Computed values

cubic LaC2 in No. 225 by GGA-PBEsol → volume 17.1 Å³/atom [experiment: LaC2 (I4/mmm): volume 16.95 Å³/atom (diffraction)]
HgBe4SSe4 in R3m by HSE06 hybrid DFT → lattice constant a 3.707 Å, lattice constant c 46.74 Å, density 5.234 g/cm³, mean distance to the nearest neighbour 2.224 Å
monoclinic PbN3I in No. 11 by evGW0@PBEsol → onset of strong absorption (10 per μm) 3.642 eV, reflectance at 589 nm 19.04 %, refractive index at 589 nm 2.549, extinction coefficient at 589 nm 0.000, refractive index at 193 nm 1.419, extinction coefficient at 193 nm 1.902
coesite (SiO2), -1% biaxial strain parallel to (100) by r2SCAN meta-GGA → longest distance from Si to its first shell of neighbours 1.621 Å, strain normal to the (100) plane 0.507 %
monoclinic CdHgZn2S4 in No. 5 by Stillinger-Weber (force field) → volume 22.3 Å³/atom
TaCo3 in P63/mmc by GGA-PBEsol → density of states within about 0.2 eV of the Fermi level 0.925 states/eV per atom, shear modulus (Hill average) 138.3 GPa, Young's modulus (Hill average) 355.6 GPa, elastic constant C11 464.7 GPa, elastic constant C12 197.2 GPa, elastic constant C13 161.0 GPa
hexagonal Ti3Co3GeSi2 in No. 174 by TPSS → density of states within about 0.2 eV of the Fermi level 0.747 states/eV per atom
CsRb3Cd4O2S4 in P1 by SevenNet-l3i5 (machine-learned potential) → lowest optical phonon at the zone centre (negative if imaginary) 46.73 cm⁻¹
tetragonal Mg4In3Sn in No. 123 by MS1 → formation energy -0.17 eV/atom
monoclinic Pd3Se4 in No. 12 by r2SCAN meta-GGA → density of states within about 0.2 eV of the Fermi level 0.446 states/eV per atom
tetragonal SrMnSb2 in No. 129 by PET-OMat-S (machine-learned potential) → formation energy -0.44 eV/atom
monoclinic TaNb3AsP3 in No. 8, 15 GPa by r2SCAN meta-GGA → longest distance from As to its first shell of neighbours 2.554 Å, change in volume -6.581 %
Ba2WGaO6 in Fm-3m by r2SCAN meta-GGA → density 8.004 g/cm³, mean distance to the nearest neighbour 2.164 Å, lattice constant a 8.031 Å, mean distance from the Ga site to its 6 nearest neighbours 2.024 Å
trigonal Ca3SeTe2 in No. 164 by HSE06 hybrid DFT → bulk modulus 43 GPa
Pt3O4 in Pm-3n by SevenNet-l3i5 (machine-learned potential) → volume 13.0 Å³/atom
monoclinic SrTaBr7 in No. 11 by PET-MAD-S 1.6 (machine-learned potential) → volume 41.0 Å³/atom